{"compound": "hexagonal MnCo3", "space_group": "P6_3/mmc", "system": "-2% biaxial strain in the (0001) plane", "observed": "unstrained Co0.75Mn0.25 (alloy, Fm-3m): ordered moment = 0.6 μB (for Co, average moment)", "method": "r2SCAN-L", "mean density of states in a window of roughly ±0.2 eV centred on E_F [states/eV per atom]": 1.272, "spin polarization around the Fermi energy [%]": 59.81, "maximum atom-resolved spin moment [μB]": 1.626}
{"compound": "orthorhombic Ca3Y", "space_group": "Cmmm", "system": "at 6 GPa", "method": "TPSS", "mean density of states in a window of roughly ±0.2 eV centred on E_F [states/eV per atom]": 1.591, "average band velocity magnitude at E_F [10⁵ m/s]": 1.626}
{"compound": "tetragonal CaCuFeGe2", "space_group": "I-4m2", "method": "DFT-PBEsol", "remark": "not the ground state", "mean density of states in a window of roughly ±0.2 eV centred on E_F [states/eV per atom]": 0.699, "spin polarization around the Fermi energy [%]": -31.17, "maximum atom-resolved spin moment [μB]": 1.963}
{"compound": "cubic CaInCl6", "space_group": "Fm-3m", "method": "DFT (r2SCAN)", "mean density of states in a window of roughly ±0.2 eV centred on E_F [states/eV per atom]": 1.165, "modulus of rigidity (Hill average) [GPa]": 8.71, "modulus of elasticity (Hill average) [GPa]": 23.68, "C11 [GPa]": 68.36, "C12 [GPa]": 7.78, "C44 [GPa]": 2.43}
{"compound": "cubic VTaMnGe", "space_group": "F-43m", "system": "on the lattice of VCrMnGe", "method": "DFT (r2SCAN)", "remark": "doubtful: the cells may be in different spin or electronic states, so their differences needn't come from the stated change", "mean density of states in a window of roughly ±0.2 eV centred on E_F [states/eV per atom]": 0.521, "average band velocity magnitude at E_F [10⁵ m/s]": 2.325}
{"compound": "tetragonal Nb3Pt4", "space_group": "I4/mmm", "method": "DFT (r2SCAN)", "mean density of states in a window of roughly ±0.2 eV centred on E_F [states/eV per atom]": 0.579}
{"compound": "Cd3Hg2Se3Te2", "space_group": "R3m", "system": "at 4 GPa", "method": "DFT (r2SCAN)", "mean density of states in a window of roughly ±0.2 eV centred on E_F [states/eV per atom]": 0.356}
{"compound": "tetragonal MoCu2", "space_group": "I4/mmm", "method": "hybrid DFT (HSE06)", "mean density of states in a window of roughly ±0.2 eV centred on E_F [states/eV per atom]": 0.545, "average band velocity magnitude at E_F [10⁵ m/s]": 6.219, "modulus of rigidity (Hill average) [GPa]": 63.86, "modulus of elasticity (Hill average) [GPa]": 171.4, "C11 [GPa]": 284.4, "C12 [GPa]": 128.6}
{"compound": "monoclinic ordered Y2Si2.5Ge0.5", "space_group": "C2/m", "system": "+1% uniaxial strain along [001], other dimensions held", "method": "BEEF-vdW", "mean density of states in a window of roughly ±0.2 eV centred on E_F [states/eV per atom]": 0.290}
{"compound": "trigonal Nb4Ta3Mo2", "space_group": "P-3m1", "system": "at 6 GPa", "method": "DFT-PBEsol", "remark": "doubtful", "mean density of states in a window of roughly ±0.2 eV centred on E_F [states/eV per atom]": 0.944}
{"compound": "orthorhombic LaAuSbBi", "space_group": "Pmm2", "system": "-1% uniaxial strain along [001]", "method": "vdW-DF-C09", "mean density of states in a window of roughly ±0.2 eV centred on E_F [states/eV per atom]": 0.352}
{"compound": "1T-SiTe2", "system": "-3% uniaxial strain along [11-20]", "method": "r2SCAN+rVV10", "mean density of states in a window of roughly ±0.2 eV centred on E_F [states/eV per atom]": 0.376, "average band velocity magnitude at E_F [10⁵ m/s]": 5.604}
{"compound": "hexagonal PtNi7", "space_group": "P-6m2", "system": "+1.5% uniaxial strain along [11-20], other dimensions held", "method": "hybrid DFT (HSE06)", "remark": "doubtful: the cell isn't fully relaxed", "mean density of states in a window of roughly ±0.2 eV centred on E_F [states/eV per atom]": 0.272, "spin polarization around the Fermi energy [%]": -25.44, "maximum atom-resolved spin moment [μB]": 1.117, "energy difference ΔE with respect to the unstrained lattice [meV atom⁻¹]": -23.10, "uniaxial normal stress (compression negative) [GPa]": 2.103}
{"compound": "orthorhombic GaAl2BSb4", "space_group": "Imm2", "method": "mTASK", "mean density of states in a window of roughly ±0.2 eV centred on E_F [states/eV per atom]": 0.345}
{"compound": "Pd3NiAu2", "space_group": "P4/mmm", "system": "on the lattice of Pd3NiCu2", "method": "LDA (VWN)", "mean density of states in a window of roughly ±0.2 eV centred on E_F [states/eV per atom]": 0.952, "spin polarization around the Fermi energy [%]": -14.02, "maximum atom-resolved spin moment [μB]": 0.415}
{"compound": "orthorhombic La2Cd6SiGe", "space_group": "Amm2", "method": "HISS", "mean density of states in a window of roughly ±0.2 eV centred on E_F [states/eV per atom]": 0.209}